Calculated properties

Formula  Space group  Case  lab value  Theory  Remark  Result
IrS2  Pnma  -  optical gap 0.9 eV (orthorhombic, polycrystal, p-type)  HSE03  -  calculated band gap 0.88 eV
hexagonal WSi2  P6222, hexagonal  biaxial ε∥ = -1%, (11-20) plane  WSi2 (hexagonal, P6222): band gap 0.4 eV (film, from temperature dependence of resistivity, resistivity versus temperature)  hybrid DFT (HSE06)  -  calculated band gap 0.39 eV
ordered RuGe0.25Si0.75  R3, rhombohedral  -  -  hybrid DFT (HSE06)  -  calculated band gap 0.61 eV
Au3CuSn4  Pmma, orthorhombic  uniaxially strained by +3% along [001], zero transverse strain  -  DFT (PBEsol)  -  mean distance to the nearest neighbour 2.760 Å; shortest distance from Cu to its first shell of neighbours 2.699 Å; longest distance from Cu to its first shell of neighbours 2.755 Å
LiOH  P4/nmm, tetragonal  uniaxially strained by +1.5% along [100], zero transverse strain  -  GW (G0W0@PBE)  -  calculated smallest direct gap 7.429 eV
NiCl2  P-3m1, trigonal  -  NiCl2 (CdCl2 type, R-3m): formation enthalpy -305.5 kJ/mol  DFT (r2SCAN)  doubtful: it includes the strain energy of another functional's geometry  energy of formation -1.05 eV per atom
AuInSeTe  P3m1, trigonal  at 4 GPa  -  DFT (PBE)  -  volume 29.2 Å³ per atom
ZnS  P63mc  +2% biaxial strain in the (0001) plane  -  DFT (PBEsol)  -  strain normal to the (0001) plane -1.217 %
Na3Cl2Br  I4/mmm, tetragonal  -  -  DFT (PBE)  -  volume 24.5 Å³ per atom
SiO2  Pna21, orthorhombic  ε_[001] = +3.6%, uniaxial  unstrained SiO2 (P42/mnm): optical gap 8.75 eV (single crystal, 290 K, optical absorption threshold)  DFT (PBEsol)  -  calculated smallest direct gap 5.538 eV
In5AlP6  P-4m2, tetragonal  at 3 GPa  -  DFT (PBEsol)  without LO-TO splitting  top optical phonon 423 cm⁻¹
HfSnO4  P21/m, monoclinic  biaxial ε∥ = -0.5%, (010) plane  -  DFT (PBEsol)  -  longest distance from Hf to its first shell of neighbours 2.347 Å; strain normal to the (010) plane 0.392 %
LiFeP  P4/nmm, tetragonal  -  -  BLYP  -  density of states within about 0.2 eV of the Fermi level 0.514 states/eV per atom
LuFe4B3O10  Cm, monoclinic  -  -  DFT (r2SCAN)  -  net moment 0.00 μB per atom
Pb3TiZr2O9  Cmmm, orthorhombic  at 3 GPa  -  DFT (PBEsol)  -  mean electron mass 0.56 electron masses
TaNbO5  Pm, monoclinic  -  -  DFT (PBE)  doubtful  mean electron mass 0.57 electron masses
InWO3  Pm-3m, cubic  starting from the R-3c structure  -  DFT (PBE)  doubtful  density of states within about 0.4 eV of the Fermi level 0.260 states/eV per atom
thortveitite-type Lu2Si2O7  -  -  -  DFT (PBE)  -  shortest distance from Si to its first shell of neighbours 1.638 Å; longest distance from Si to its first shell of neighbours 1.649 Å
Mg2SnSiN4  I-4  +1.6% uniaxial strain along [001]  -  DFT (PBE)  -  static permittivity 9.7
Zr4PtZn  C2/m, monoclinic  ε_[100] = +1%, uniaxial  -  DFT (PBEsol)  -  density of states within about 0.2 eV of the Fermi level 0.698 states/eV per atom; energy relative to the unstrained cell 0.356 meV/atom; uniaxial stress, positive in tension 0.614 GPa
Sn2GeTe3  P-3m1, trigonal  ε_[0001] = +1%, uniaxial  -  DFT (r2SCAN)  -  calculated band gap 0.00 eV
Zr3S2Se4  -  sheet  -  DFT (PBEsol)  -  calculated smallest direct gap 0.713 eV
1T-HfS2  P-3m1, trigonal  biaxial ε∥ = -1%, (0001) plane  -  PBE+D3(BJ)  -  energy relative to the unstrained cell 2.816 meV/atom; mean in-plane stress, positive in tension -1.765 GPa
FeVSbO6  P42nm  -  -  PBE+U  -  largest spin moment on one atom 4.320 μB
w-BAs  -  -  BAs (zinc blende, F-43m): bulk modulus 148 GPa  GFN1-xTB (tight binding)  -  bulk modulus 156 GPa
Zr3VC4  Pm-3m, cubic  -  -  SevenNet-0 (machine-learned potential)  without LO-TO splitting  top optical phonon 619 cm⁻¹
GeSiCSn  P3m1, trigonal  -  -  SevenNet-l3i5 (machine-learned potential)  -  volume 18.5 Å³ per atom
TiNbRu2  P4/mmm, tetragonal  uniaxially strained by -2.25% along [110], zero transverse strain  -  PET-OMat-S (machine-learned potential)  -  energy relative to the unstrained cell 7.942 meV/atom; uniaxial stress, positive in tension -7.557 GPa
TiNbGe2Si2  C2, monoclinic  -  -  PET-OMat-S (machine-learned potential)  -  shear modulus (Hill average) 98.38 GPa; Young's modulus (Hill average) 238.9 GPa; Poisson's ratio (Hill average) 0.214; longitudinal speed of sound in a polycrystal 6.630 km/s; transverse speed of sound in a polycrystal 4.000 km/s; elastic Debye temperature 529.2 K
CaPb3I8  -  sheet, +1.5% biaxial strain in its plane  -  DFT (PBE)  -  lowest optical phonon at the zone centre (negative if imaginary) 22.57 cm⁻¹
PbSiSb2  R3m, rhombohedral  at 2 GPa  -  SCAN  doubtful: the k-mesh, or the interpolation on it, may be too coarse  density of states within about 0.2 eV of the Fermi level 0.353 states/eV per atom
Hf2InC MAX phase  P63/mmc, hexagonal  ε_[1-100] = +1.2%, uniaxial  -  DFT (PBE)  -  mean transverse strain -0.228 %